Computed values

- trigonal CdS2Se2Zn3 (P3m1), uniaxial strain ε = +1.2% along [1-100]: AM05 calculated Eg^dir 0.687 eV
- V2O5 (C2/m), on the lattice of Ta2O5: PBE0 calculated band gap 2.68 eV [measured: unstrained V2O5 (Pmmn): band gap 2.2 eV]
- hexagonal AlB2N3 (P-6m2): r2SCAN+D4 calculated band gap 0.00 eV
- orthorhombic ordered Mg0.75Hg0.25F2 (Pmmm): DFT (PBEsol) (remark: doubtful) orientationally averaged effective hole mass (harmonic average) 1.642 m₀
- Al4PAs3 (Cm): r2SCAN meta-GGA orientationally averaged effective hole mass (harmonic average) 0.361 m₀
- monoclinic AlAs2In7P6 (Pm): DFT-LDA orientationally averaged effective hole mass (harmonic average) 0.116 m₀
- tetragonal HfMg2O6Zr (P4/mmm): SevenNet-l3i5 (machine-learned potential) elastic constant C44 40.23 GPa, Voigt-Reuss-Hill Poisson ratio ν_VRH 0.320, longitudinal acoustic velocity (polycrystalline average) 7.063 km s⁻¹, polycrystalline shear wave velocity 3.632 km s⁻¹, ΘD (elastic) 504.8 K
- Zn (R-3m): PBEsol+D3(BJ) (remark: doubtful) mean Fermi velocity ⟨vF⟩ 13.00 10⁵ m/s
- rutile GeO2 (P42/mnm), -0.8% uniaxial strain along [100]: DFT-LDA volume 9.1 Å3/atom [measured: unstrained GeO2 (P42/mnm): volume 9.23 Å³/atom (diffraction)]
- tetragonal HfO6SnSr2 (I4/m): DFT (PBE) calculated Eg^dir 4.252 eV
- cubic NiSiV (F-43m): DFT (PBE) density of states N(E) averaged over approximately EF ± 0.2 eV 1.335 states/eV per atom, mean Fermi velocity ⟨vF⟩ 1.344 10⁵ m/s, spin polarization around the Fermi energy 83.38 %, maximum local spin moment 0.783 μB
- tetragonal Al2NP (P-4m2): PET-OMAD-S (machine-learned potential) volume 14.8 Å3/atom
- monoclinic AsNbP (Cm), 12 GPa: revTPSS (remark: doubtful: the average over energy may be far from the value at the Fermi level itself, and can even change the other way) density of states N(E) averaged over approximately EF ± 0.4 eV 0.140 states/eV per atom
- HfTiSi2 (Pmc21), -1.2% uniaxial strain along [100]: r2SCAN meta-GGA density of states N(E) averaged over approximately EF ± 0.2 eV 0.255 states/eV per atom
- VPtS4 (P2/m): PBE+D3(BJ) volume 17.4 Å3/atom
- hexagonal GaS2Tl (P-6m2): PBE+D4 (remark: doubtful: the gap is so narrow that the bands may be inverted) orientationally averaged effective hole mass (harmonic average) 0.189 m₀
- WMoO6 (P21): PET-MAD-S 1.6 (machine-learned potential) Hill shear modulus 47.41 GPa, Hill-averaged Young's modulus 115.6 GPa
- orthorhombic MnTe (Cmcm), biaxial ε∥ = +3%, (001) plane: DFT (PBEsol) magnetic moment per atom 0.00 Bohr magnetons per atom
- monoclinic Al2GaIn5N8 (Cm), biaxial ε∥ = -1.2%, (001) plane: HSE06@PBE calculated Eg^dir 1.576 eV
- trigonal CNZr2 (P-3m1): DFT (PBE) cell parameter a 3.238 Å, lattice parameter c 5.566 Å, density 6.849 g/cm^3, mean nearest-neighbour distance 2.325 Å
- cubic PW (Fm-3m), 10 GPa: DFT (PBE) density of states N(E) averaged over approximately EF ± 0.2 eV 1.033 states/eV per atom, H − H(WC-type) 843.3 meV per atom
- SrAgSH (P4/nmm), on the lattice of SrAgSF: DFT (PBEsol) calculated band gap 1.26 eV
- cubic O3VY (Pm-3m): r2SCAN meta-GGA (remark: doubtful) maximum local spin moment 1.688 μB [measured: O3VY (low-temperature perovskite phase (below 75 K), Pnma): ordered moment 1.72 μB (single crystal, for V, neutron diffraction magnetic refinement)]
- monoclinic Ge3SSe3Sn (Pm), 2 GPa: rev-vdW-DF2 effective mass of electrons 0.19 m₀
- Ca8Rh2Co3 (Pm-3m): DFT (PBE) volume 24.9 Å3/atom
- tetragonal AsHSr2 (P4/mmm), biaxial ε∥ = -1%, (001) plane: DFT-LDA strain energy per atom 1.814 meV per atom, direction-averaged in-plane stress σip (positive for tension) -1.212 GPa
- NiAs-type MoN, biaxial ε∥ = +1.5%, (0001) plane: DFT (PBE) cell parameter a 2.898 Å, lattice parameter c 5.642 Å, density 8.900 g/cm^3, mean nearest-neighbour distance 2.188 Å, shortest N–X distance (X in the first shell) 2.188 Å, distance from nitrogen to the furthest atom in its first coordination sphere 2.188 Å [measured: unstrained MoN (hexagonal): density 9.2 g/cm³ (298 K)]
- monoclinic ordered Ge0.75Si0.25 (Cm), +4.5% shear, axes [001] and [010]: MACE-MPA-0 (machine-learned potential) strain energy per atom 7.882 meV per atom, stress in shear 2.485 GPa
- cubic BiCo4Sb3Zr4 (P-43m): DFT (PBE) (remark: doubtful) low-frequency dielectric constant 28.6
- MgZnO2 (P3m1): DFT-LDA calculated band gap 1.82 eV [measured: Mg0.5Zn0.5O (alloy): band gap 4.5 eV (film, metastable solid solution)]
- trigonal AlInN3Sc (P3m1): MACE-MPA-0 (machine-learned potential) compression modulus 205 GPa
- trigonal AlAs2In2Sb (P3m1): DFT (PBEsol) cell parameter a 4.311 Å, lattice parameter c 10.59 Å, density 5.147 g/cm^3, mean nearest-neighbour distance 2.584 Å, shortest In–X distance (X in the first shell) 2.636 Å, distance from indium to the furthest atom in its first coordination sphere 2.806 Å